Simulation summary

SrCa3O4 (Pm-3m), +1% biaxial strain in the (001) plane by vdW-DF-C09 → mean atomic volume 14.8 A^3/atom
rhombohedral zinc nitride (R-3c) by DFT (r2SCAN) → mean atomic volume 11.2 A^3/atom
monoclinic TeSe2 (C2/m) by DFT-LDA → mean atomic volume 31.2 A^3/atom
tetragonal CdZr4 (I4/mmm) by DFT (r2SCAN) → mean atomic volume 22.6 A^3/atom
MoSnPt2Se8 (P2/m) by r²SCAN+rVV10 → mean atomic volume 22.6 A^3/atom
orthorhombic niobium (Fddd), at 3 gigapascals by DFT (PBEsol) → mean atomic volume 17.5 A^3/atom; vs experiment: Nb (Im-3m) at ambient pressure: volume 18.56 Å³/atom (diffraction)
ZrVB4 (P6/mmm) by OFR2 → mean atomic volume 9.0 A^3/atom
trigonal RhSrLiF6 (P312) by DFT (r2SCAN) → mean atomic volume 13.8 A^3/atom
tetragonal Bi2Mg2NaK (P4mm) by LAK → mean atomic volume 32.5 A^3/atom
tetragonal Nb4Ta3 (I4/mmm), (110) in-plane biaxial strain of +1.5% by DFT (r2SCAN) → mean atomic volume 18.2 A^3/atom
trigonal Ge2As2Te5 (P-3m1), under uniaxial strain of -0.75% in the [11-20] direction by DFT-LDA → mean atomic volume 26.4 A^3/atom
hexagonal Ni2Te (P63/mmc) by DFT (PBEsol) → mean atomic volume 15.1 A^3/atom